Calculated properties

NpTc<sub>2</sub> (I4<sub>1</sub>/amd, no. 141) by r2SCAN -> mean atomic volume 18 A^3/atom
NaFeSe2 (I-42d) by r²SCAN+rVV10 -> heat of formation -0.7 eV atom⁻¹
K<sub>3</sub>Zn(NO<sub>3</sub>)Cl<sub>4</sub> (Pnma, no. 62) by r²SCAN+rVV10 -> D<sub>calc</sub> 2.49 g/cm^3, signed distance to the hull of all other phases (positive above) -16 meV per atom, cohesive energy E<sub>c</sub> 3.54 eV atom⁻¹
CsClF<sub>4</sub> (Immm, no. 71) by HSE06 -> calculated direct band gap 5.47 eV
tetragonal potassium mercury tin telluride (K2HgSnTe4) (I-42m, tetragonal) by r²SCAN+rVV10 -> modulus of rigidity 12.8 GPa, modulus of elasticity in tension 32 GPa
lutetium arsenate (Cmcm, no. 63) by PBE -> mean atomic volume 13 A^3/atom; vs expt.: LuAsO4 (I41/amd): volume 12.53 Å³/atom (diffraction)
Na<sub>2</sub>GeWO<sub>6</sub> (P2<sub>1</sub>/c, no. 14) by r2SCAN -> heat of formation -2.1 eV atom⁻¹
CdMn2O4 (I41/a) by PBE -> D<sub>calc</sub> 5.58 g/cm^3, cohesive energy E<sub>c</sub> 4.50 eV atom⁻¹; vs expt.: CdMn2O4 (I41/amd): density 5520 kg/m³, or 5.52 g/cm³
KYThTe<sub>4</sub> (P2<sub>1</sub>/m, no. 11) by r²SCAN+rVV10 -> mean atomic volume 37 A^3/atom
NiMn12Cl20F6 (P-3) by r²SCAN+U -> largest local moment 4.26 Bohr magnetons, saturation magnetization 0.79 T, magnetic energy difference ΔE = E<sub>other</sub> − E<sub>FM</sub> (lowest-energy other order) -9.4 meV per magnetic atom
GdB4 (P4/mbm) by PBE -> modulus of rigidity 146.2 GPa, modulus of elasticity in tension 343 GPa; vs expt.: Young's modulus 380 GPa
KBr<sub>2</sub>Cl (P2<sub>1</sub>3, no. 198) by r2SCAN -> calculated electronic band gap 2.7 eV
BaSrZr<sub>2</sub>O<sub>6</sub> (Cmcm, no. 63) by HSE06 -> calculated electronic band gap 4.9 eV
AcRuP (P6<sub>3</sub>/mmc, no. 194) by r²SCAN+rVV10 -> D<sub>calc</sub> 9.08 g/cm^3, signed distance to the hull of all other phases (positive above) 209 meV per atom, cohesive energy E<sub>c</sub> 5.65 eV atom⁻¹, N(E<sub>F</sub>) 0.91 per eV per atom
RaMnCrO<sub>4</sub> (Cc, no. 9) by r2SCAN -> calculated electronic band gap 1.5 eV
Lu2TeO6 (P2/c) by r2SCAN -> ion-clamped dielectric constant (r²SCAN) 4.10
copper(I) chloride (P-43m, no. 215) by r2SCAN -> mean atomic volume 19 A^3/atom; vs expt.: CuCl (P63mc): volume 21.25 Å³/atom (diffraction)
La<sub>2</sub>Ti<sub>3</sub>Si<sub>2</sub>O<sub>13</sub> (P1, no. 1) by a learned potential, which relaxed it where DFT didn't -> MLIP equilibrium volume V<sub>0</sub> 11.77 A^3/atom, ML-potential formation energy at its own relaxed geometry -3.390 eV atom⁻¹, ML-potential energy above competing phases at the potential's own optimised structure 75 meV per atom
MoTcCl7 (C2/m) by r²SCAN+rVV10 -> D<sub>calc</sub> 3.44 g/cm^3, signed distance to the hull of all other phases (positive above) 1 meV per atom, cohesive energy E<sub>c</sub> 3.56 eV atom⁻¹
lithium tungstate-IV by PBEsol -> net magnetization 0.0 μB/atom
Li<sub>4</sub>FePt<sub>5</sub> (P-6m2, no. 187) by r2SCAN -> D<sub>calc</sub> 12.79 g/cm^3, signed distance to the hull of all other phases (positive above) 55 meV per atom, cohesive energy E<sub>c</sub> 4.46 eV atom⁻¹, N(E<sub>F</sub>) 0.38 per eV per atom
bismuth zinc titanate (Pm, no. 6) by r²SCAN+rVV10 -> mean atomic volume 14 A^3/atom
Ca<sub>2</sub>VTcO<sub>6</sub> (P2<sub>1</sub>/c, no. 14) by r²SCAN+U -> heat of formation -2.7 eV atom⁻¹
NaCrCl<sub>3</sub> (C222<sub>1</sub>, no. 20) by r²SCAN+U -> net magnetization 0.0 μB/atom
Pa<sub>2</sub>O<sub>4</sub>S (Cmmm, no. 65) by r2SCAN -> mean atomic volume 18 A^3/atom
Na<sub>3</sub>AlAs<sub>2</sub> (Ibam, no. 72) by a fit to the RPA's screening (on r²SCAN's bands) -> screening parameter μ 1.06 Å⁻¹
WOs<sub>2</sub>B (Pnma, no. 62) by r2SCAN -> heat of formation -0.1 eV atom⁻¹
FeGa2Se4 (P-42m) by r2SCAN -> heat of formation -0.6 eV atom⁻¹
KAgHgS<sub>2</sub> (I-4m2, no. 119) by r²SCAN+rVV10 -> D<sub>calc</sub> 5.79 g/cm^3, signed distance to the hull of all other phases (positive above) 76 meV per atom, cohesive energy E<sub>c</sub> 2.74 eV atom⁻¹
Na3LiRe4O16 (P2/m) by HSE06 -> calculated E<sub>gap</sub> with SO coupling 5.94 eV, D<sub>calc</sub> 4.51 g/cm^3, signed distance to the hull of all other phases (positive above) 10 meV per atom
lithium metatitanate (P3<sub>1</sub>12, no. 151) by r2SCAN -> D<sub>calc</sub> 3.58 g/cm^3, signed distance to the hull of all other phases (positive above) 13 meV per atom, cohesive energy E<sub>c</sub> 5.58 eV atom⁻¹; vs expt.: Li2TiO3 (C2/c): density 3.42 g/cm³
CaGa<sub>2</sub>As<sub>2</sub> (R-3m, no. 166) by r2SCAN -> net magnetization 0.0 μB/atom